formula  space group  system  expt.  theory  remark  highest Γ-point phonon frequency [cm⁻¹]
NaTl-type lithium aluminide  -  ε_[001] = +3%, uniaxial  -  PET-OMAD-S (machine-learned potential)  without LO-TO splitting  356
zinc-blende InP  F-43m  -2.25% uniaxial strain along [110], other dimensions held  unstrained InP (zincblende, F-43m): highest zone-centre phonon 308.2 cm⁻¹ (4.2 K, quoted from earlier work)  GFN1-xTB (tight binding)  without LO-TO splitting  347
WZrS3Se  P3m1  -  -  GFN1-xTB (tight binding)  doubtful: it relaxed to a cell whose proportions differ from the given one's by over 8%; without LO-TO splitting  379
Ga2PN  P-4m2, no. 115  under 2 GPa  -  DFT-PBE  without LO-TO splitting  487
CaC2-type lutetium dicarbide  I4/mmm, no. 139  -  -  DFT-PBEsol  without LO-TO splitting  1627
BCT-zinc(II) oxide  -  -  ZnO (P63mc): highest zone-centre phonon 552 cm⁻¹ (the silent B1 mode, at 10 K, by inelastic neutron scattering, on a single crystal)  DFT-PBE  without LO-TO splitting  550
Sn4C3Ge  P-4m2, no. 115  -  -  PET-OMAD-S (machine-learned potential)  without LO-TO splitting  573
GeSiC2  R3m  on the lattice of SnSiC2  -  DFT-PBEsol  without LO-TO splitting  651